Simulation summary

* B₆As₅Sb in No. 6: DFT (PBEsol) longitudinal speed of sound in a polycrystal 7.306 km/s, transverse speed of sound in a polycrystal 4.654 km/s, elastic Debye temperature 627.1 K
* cubic perovskite potassium niobate, +0.5% uniaxial deformation along [001]: MACE-MPA-0 (machine-learned potential) volume 13.4 Å³/atom; vs measured: unstrained KNbO3 (P4mm): volume 12.98 Å³/atom (diffraction)
* TaV3Cu2 in Pm: PET-OMAD-S (machine-learned potential) volume 13.2 Å³/atom
* Pb4CGe3 in P3m1: HSE06 hybrid DFT density of states within about 0.2 eV of the Fermi level 0.240 states/eV per atom
* Mg4Sc6HfZr in I4/mmm, +2% biaxial strain in the (001) plane: HSE06 hybrid DFT density of states within about 0.4 eV of the Fermi level 0.736 states/eV per atom, energy relative to the unstrained cell 3.096 meV/atom, mean in-plane stress, positive in tension 1.110 GPa
* Sn2SeTe in Pmn21: GW (G0W0@r2SCAN) calculated smallest direct gap 1.153 eV
* PbSi₄C₄Sn in No. 8: DFT-LDA (remark: doubtful: it includes the strain energy of another functional's geometry) formation energy 0.45 eV/atom
* WSSe in No. 187, (0001) biaxial strain, ε = +0.5%: GFN1-xTB (tight binding) (remark: doubtful: it relaxed to a cell whose proportions differ from the given one's by over 8%) mean electron effective mass 0.57 m_e
* YPt₃Ge in No. 99: r2SCAN-L volume 19.1 Å³/atom
* Ga₄AlInN₆ in No. 146, (112̄0) biaxial strain, ε = +1%: SevenNet-0 (machine-learned potential) volume 12.3 Å³/atom
* ScCuPb in P-62m, -0.8% biaxial strain in the (10-10) plane: PET-MAD-S 1.6 (machine-learned potential) volume 19.7 Å³/atom
* Mo₃Te₄ in No. 148: DFT (PBEsol) volume 24.7 Å³/atom; vs measured: volume 24.94 Å³/atom (293 K, diffraction)
* Ni3S4 in Fd-3m: DFT-LDA calculated band gap 0.00 eV
* alpha-germanium monosulfide: r2SCAN meta-GGA (remark: doubtful: it includes the strain energy of another functional's geometry) energy relative to the rocksalt structure -105.8 meV/atom
* lead metastannate (PbSnO₃) in No. 227, at 4 gigapascals: DFT-LDA calculated band gap 0.00 eV; vs measured: PbSnO3 (Fd-3m) at ambient pressure: band gap 2.8 eV (powder, UV-vis diffuse reflectance)
* Y₂InGaC₂O₂ in No. 156: DFT (PBEsol) calculated smallest direct gap 1.453 eV
* Si4Ge3Sn in Pmm2: DFT (PBEsol) mean electron effective mass 0.27 m_e
* NiRu₇ in No. 187, (101̄0) biaxial strain, ε = -1.5%: DFT (PBEsol) density of states within about 0.2 eV of the Fermi level 1.076 states/eV per atom, energy relative to the unstrained cell 12.54 meV/atom, mean in-plane stress, positive in tension -10.24 GPa
* Ca₂SnBiO₆ in No. 146: DFT (PBEsol) reflectance at 589 nm 20.94 %, refractive index at 589 nm 2.374, extinction coefficient at 589 nm 0.792, refractive index at 193 nm 2.469, extinction coefficient at 193 nm 1.015
* MnPt₂Al in No. 65, +3% equibiaxial strain in (010), other strain components zero: DFT (PBEsol) (remark: not the ground state; doubtful) magnetocrystalline anisotropy (positive for an easy axis) -0.137 meV/atom, magnetocrystalline anisotropy per volume (positive for an easy axis) -1.458 MJ/m³
* AuInSe₂ in No. 166: SevenNet-l3i5 (machine-learned potential) volume 22.9 Å³/atom
* Ga₂AlAs₃ in No. 119, (001) biaxial strain, ε = +2.4%: r2SCAN meta-GGA (remark: without LO-TO splitting) highest zone-center phonon frequency 367 cm-1
* Y₃GaO₆ in No. 36, (001) biaxial strain, ε = -1%: HSE06 hybrid DFT longest distance from Y to its first shell of neighbours 2.563 Å, strain normal to the (001) plane 0.579 %
* Si2CN4 in Aea2, -1.5% biaxial strain in the (010) plane: HSE06+BSE binding energy of the lowest direct exciton 1.345 eV, refractive index at 589 nm with excitons 1.879